crystal, space group, system, functional, remark, result, measured
NaLaPb2O6, No. 121, on the lattice of NaLaTi2O6, r2SCAN meta-GGA, -, calculated band-gap energy 1.35 eV, -
ordered Ge0.1875Si0.8125, No. 8, "+2% uniaxial strain along [100], other dimensions held", DFT (PBE), -, hole effective mass m_h* harmonically averaged over directions 0.180 m0; total energy per atom referenced to zero strain 4.673 meV atom⁻¹; uniaxial stress σ (positive in tension) 3.464 GPa, -
CaMgGe, No. 216, -, r2SCAN meta-GGA, -, E_f -0.58 eV per atom, -
cubic CsPbBr3, Pm-3m, +2% biaxial strain in the (111) plane, GW (G0W0 from PBE), -, calculated band-gap energy 2.79 eV, -
TiGeSi2O8, No. 71, -2% biaxial strain in the (100) plane, HSE06 hybrid DFT, -, calculated minimum direct band gap 3.420 eV, -
copper scandium oxide, No. 187, -, DFT (PBEsol), -, atomic volume 12.0 Å3/atom, "CuScO2 (P63/mmc): volume 12.79 Å³/atom (300 K, diffraction)"
CsCl-type cesium iodide, -, -, DFT (PBE), -, electron band mass 0.29 m0, "electron mass 0.42 m_e (CsCl type, band mass, not polaron mass)"
La3AgSiS7, P63, -, r2SCAN meta-GGA, -, lattice parameter a 10.49 angstrom; lattice parameter c 5.816 angstrom; ρ 4.660 g/cc; avg. NN distance r_NN 2.430 angstrom; shortest S nearest-neighbour distance 2.101 angstrom; d_max from S to its first coordination shell 2.445 angstrom, a = 10.421 Å (hexagonal)
TiMo3, No. 166, -, DFT (PBEsol), -, Debye temperature from elastic wave velocities 408.8 K, -
Ge2SSe, R-3m, -, DFT-LDA, without LO-TO splitting, top zone-centre optical mode 203 cm⁻¹, -
Sr2RuTaO6, P4/mmm, +0.8% biaxial strain in the (001) plane, r2SCAN meta-GGA, -, density of states within about 0.2 eV of the Fermi energy 0.198 states/eV per atom; spin polarization near E_F -80.73 %; largest local magnetic moment (spin contribution) 0.829 μ_B; total energy per atom referenced to zero strain 2.001 meV atom⁻¹; avg. in-plane stress (+ = tension) 3.465 GPa, -
wurtzite indium antimonide, -, -, r2SCANh, -, calculated band-gap energy 0.60 eV, "InSb (zincblende, F-43m): band gap 0.18 eV (298 K)"
LuInGaAlO6, No. 8, +1.2% uniaxial strain along [010], DFT (PBE), doubtful, hole effective mass m_h* harmonically averaged over directions 2.401 m0, -
copper gallium sulfide, No. 194, -, DFT (PBE), -, calculated minimum direct band gap 0.694 eV, CuGaS2 (I-42d): band gap 2.43 eV
HfZrO4, P-4m2, -, DFT-LDA, -, calculated band-gap energy 4.25 eV, -
Co3Pd, No. 187, -, SevenNet-0 (machine-learned potential), -, lowest ω_opt(Γ) (< 0 if imaginary) 55.21 cm⁻¹, -
Ba2NbPbO6, No. 123, -, vdW-DF-C09, -, density of states within about 0.2 eV of the Fermi energy 0.086 states/eV per atom, -
L12-ordered Fe3Pd, -, -, DFT (PBEsol), -, density of states within about 0.2 eV of the Fermi energy 1.072 states/eV per atom; spin polarization near E_F -70.76 %; arithmetic mean of the Voigt and Reuss shear moduli 40.43 GPa; modulus of elasticity (Hill average) 113.1 GPa; elastic stiffness coefficient c11 204.6 GPa; elastic stiffness coefficient c12 175.8 GPa, -
TiZrO4, P-4m2, -, DFT (PBEsol), -, ρ 5.426 g/cc; avg. NN distance r_NN 1.981 angstrom; lattice parameter a 3.476 angstrom; lattice parameter c 5.143 angstrom; mean distance d_avg of the 4 nearest atoms from the Ti site 1.951 angstrom, "TiZrO4 (orthorhombic, Pbcn): density 5.15 g/cm³ (theoretical density from unit cell)"
TaNiSi, No. 216, -, MS2, -, density of states within about 0.2 eV of the Fermi energy 0.686 states/eV per atom; avg. Fermi velocity v_F 3.991 10⁵ m/s, -
theta-TaN, P-6m2, -, SCAN, -, density of states within about 0.2 eV of the Fermi energy 0.030 states/eV per atom, -
ordered Ta0.5Nb0.5, No. 129, P4/nmm order with 25% unlike pairs, RPBE, doubtful: it includes the strain energy of another functional's geometry, E_f 0.00 eV per atom, -
In2BSb3, Imm2, -, PBE+D3, -, density of states within about 0.2 eV of the Fermi energy 0.079 states/eV per atom, -
ZrMo2ReS8, No. 156, "+2.4% biaxial strain in the (0001) plane, other dimensions held", optB88-vdW, doubtful, density of states within about 0.4 eV of the Fermi energy 0.274 states/eV per atom, -